First-principles data

According to DFT (r2SCAN), LuCa2Se2S in P-3m1 has a volumetric mass density of 5.25 g/cm^3, a ΔE vs. competing phases of 53 meV/atom, an atomization energy per atom of 4.94 eV/atom and a Fermi-level density of states of 0.21 per eV per atom.

At the hybrid DFT (HSE06) level, disilicon dinitride oxide (Si2ON2) in Pbcn shows a calculated band gap of 6.70 eV.

At the a photodiode's simulation (drift-diffusion, with HSE06's gap and AMSET on r2SCAN's bands) level, Sr8Bi6PaSbO24 in P-1 (wavelength: 580, thickness: 600, diameter: 10, bias: 0.5, gap: HSE06, bands: semilocal) shows a PD bandwidth of 10.40 GHz, a quantum efficiency η at λ = 580 nm of 100 %, a bandwidth-efficiency product of 10.39 GHz and a saturation photocurrent per unit area of 2578.1 A/cm².

According to DFT (r2SCAN), ScTiB4 in P6/mmm has a r2SCAN resistivity of a square wire of width 8 nm at 300 K of 17.9 μΩ·cm.

According to optB88-vdW, bismuth sulphide (Bi2S3) in P-3m1 has a magnetization M of 0.00 μB/atom.

At the DFT (r2SCAN) level, spinel V3O4 shows a shear modulus of 60 GPa and a modulus of elasticity in tension of 164 GPa.

As measured, GeS2 (I-42d) has a volume of 22.88 Å³/atom (diffraction). At the HSE06+D3 level, 1T-germanium disulphide in P-3m1 shows a volume of 18.7 Å³ per atom.

At the DFT (r2SCAN) level, LiCaTiTaO6 in P-1 shows a volume of 11.0 Å³ per atom.

According to DFT (r2SCAN), strontium zinc oxysulfide (SrZnOS) in P63mc has a volume of 19.2 Å³ per atom.

At the DFT (r2SCAN) level, Mg4V6N12Te in I-43m shows an E_form of -1.00 eV/atom.

At the r2SCAN+DMFT at 600 K with a fixed double counting level, Fe2BaGe2 in I4/mmm (double counting: fixed, bands: r2scan, kelvin: 600, wavelength: 5000) shows an E_g from paramagnetic DMFT optics of 0.0 eV, a reflectivity at 5000 nm (DMFT) of 76 %, a DMFT absorption coefficient at 5000 nm of 17.4 per μm, a DMFT optical spectral weight below 0.5 eV relative to band theory of 79 %, an α_sol (flat surface, DMFT) of 53 % and a light transmittance τ_v (metal film, thickness 10 nm, DMFT) of 31 %.

According to DFT-PBEsol, MgNi2Ge in Fm-3m has a magnetization M of 0.00 μB/atom.

According to an optimally tuned hybrid with spin-orbit coupling, rubidium bismuth double molybdate (RbBiMo2O8) in P-3m1 has a calculated band gap of 4.96 eV.

At the DFT (r2SCAN) level, TaTi3N4 in Pm-3m shows an E_form of -1.73 eV/atom.

At the DFT (r2SCAN) level, Au4Tl2S3 in Pmmn shows a shear modulus of 10 GPa and a modulus of elasticity in tension of 26 GPa.

According to r2SCAN+rVV10, a (0001) slab of BiBeCs4Sb in R3m has an E_surf of 0.16 J/m2.

At the Boltzmann equation in PET-OMat, on a structure that the potential relaxed and DFT didn't level, CrTaSiO6 in P-31c (temperature: 300) shows an off-diagonal fraction κ_OD/κ_L at 300 K (phonon Boltzmann transport, MLFF) of 2.18 %, a four-phonon scattering fraction for heat-carrying phonons at 300 K (BTE, MLIP) of 2.5 %, a Λ_50 at 300 K (phonon BTE, MLIP) of 80.5 nm, a κ_L along a at 300 K (MLIP, BTE) of 18.53 W m-1 K-1, a MLIP-based phonon thermal conductivity in the b direction at 300 K from Boltzmann transport theory of 18.53 W m-1 K-1 and a lattice thermal conductivity κ_L in the c direction at 300 K from the phonon BTE with a machine learning interatomic potential of 18.91 W m-1 K-1.

At the DFT (r2SCAN) level, Zr2MgN3 in I41/amd shows an E_form of -1.74 eV/atom.

At the DFT (r2SCAN) level, Be2AsN3 in Imm2 shows a calculated band gap of 3.17 eV.

According to DFT (r2SCAN), Rh3Pa3Sb4 in I-43d has a magnetization M of 0.00 μB/atom.

According to HSE06, with r2SCAN's spin-orbit correction, RuAs4 in P21/c (wavelength: 980, thickness: 1000, diameter: 20, bias: 1, gap: HSE06, bands: hse06) has a calculated band gap energy E_g of the photodiode material of 0.72 eV.

According to DFT (r2SCAN), the (130) surface of Lu3SnSe2 in Immm has an electron work function of 3.33 eV.

At the DFT-PBEsol level, AgIn3 in Pm-3m shows a shear modulus of 2 GPa and a modulus of elasticity in tension of 5 GPa.

At the DFT (r2SCAN) level, Al3MgAs3Te in Pmn21 shows a shear modulus of 31 GPa and a modulus of elasticity in tension of 79 GPa.